First-principles data

DFT-r2SCAN run on La2O2Te (#139), (001) face, a half-occupied layer of Te termination above La, from the bulk band edges finished: IP = 6.13 eV
DFT-HSE06 run on AgMg2GaS4 (I-42m), (001) surface, ending in half a plane of Mg over 2 S, from the bulk band edges finished: IP = 7.87 eV
DFT-r2SCAN run on AsB2P (#122), (001) face, a half-occupied layer of B termination above AsP, from the bulk band edges finished: IP = 5.04 eV
DFT-HSE06 run on Ba4Br2Si3 (#14), (010) face, Ba termination above Ba and Ba, from the bulk band edges finished: IP = 2.97 eV
DFT-HSE06 run on α-B6O, (10-11) face, O termination above 2 B, from the bulk band edges finished: IP = 6.65 eV
DFT-HSE06 run on AgLaSTe (#166), (10-14) face, AgS termination above LaTe, from the bulk band edges finished: IP = 5.30 eV
DFT-HSE06 run on IrO9V3 (#15), (001) face, a half-occupied layer of IrO termination above O, from the bulk band edges finished: IP = 6.61 eV
DFT-HSE06 run on half-Heusler AlLiSi, (311) face, a half-occupied layer of Si termination above Al, from the bulk band edges finished: IP = 4.23 eV
DFT-HSE06 run on C4H4CdN4O6 (P21/c), (100) surface, ending in half a plane of O over N, O, O, O, H, H, half a plane of O and H, from the bulk band edges finished: IP = 8.64 eV
DFT-HSE06 run on MgS2Zn (#33), (110) face, MgS termination above MgS, from the bulk band edges finished: IP = 6.67 eV
DFT-r2SCAN run on BaCuO2 (Cmcm), (111) surface, ending in half a plane of Cu over O, from the bulk band edges finished: IP = 4.65 eV
DFT-HSE06 run on AgO4PZn (#14), (010) face, ZnO2 termination above O, from the bulk band edges finished: IP = 7.41 eV
DFT-HSE06 run on GaNi2SbTi2 (#122), (101) face, TiSb termination above Ni and TiGa, from the bulk band edges finished: IP = 4.66 eV
DFT-HSE06 run on Gd2O11Ti4 (#15), (001) face, 2 O termination above GdTiO, from the bulk band edges finished: IP = 7.54 eV
DFT-HSE06 run on 2H-CuFeO2 (#194), (10-10) face, CuO2 termination above 2 Fe, from the bulk band edges finished: IP = 5.91 eV
DFT-r2SCAN run on O3SrTi (#74), (101) face, Sr2O2 termination above O, from the bulk band edges finished: IP = 3.77 eV; vs measured: O3SrTi (cubic perovskite, Pm-3m): ionisation energy = 7.5 eV ((001) face, photoelectron spectroscopy)
DFT-HSE06 run on Cr3La2MoO12Sr2 (#12), (001) face, a half-occupied layer of Cr termination above O, from the bulk band edges finished: IP = 3.39 eV
DFT-r2SCAN run on CrFO4Y (#12), (100) face, O termination above F and Cr, from the bulk band edges finished: IP = 9.56 eV
DFT-r2SCAN run on F2MnSr2Te2 (#115), (201) face, Sr termination above a half-occupied layer of F and Te, from the bulk band edges finished: IP = 2.87 eV
DFT-HSE06 run on BeCd4S5 (#82), (100) face, Cd termination above S, from the bulk band edges finished: IP = 6.70 eV
DFT-HSE06 run on MgZn2F6 (P42/mnm), (001) surface, ending in ZnF2 over MgF2, from the bulk band edges finished: IP = 8.98 eV
DFT-HSE06 run on AgAlSTe (#9), (11-1) face, Ag termination above S, from the bulk band edges finished: IP = 5.97 eV
r2SCAN+rVV10 run on Bi4S5Se (#12), (001) face, a half-occupied layer of S termination above S and Bi, from the bulk band edges finished: IP = 5.96 eV
DFT-HSE06 run on FeO6PtSb (#163), (10-10) face, a half-occupied layer of Fe2O4 termination above PtSbO4, from the bulk band edges finished: IP = 7.35 eV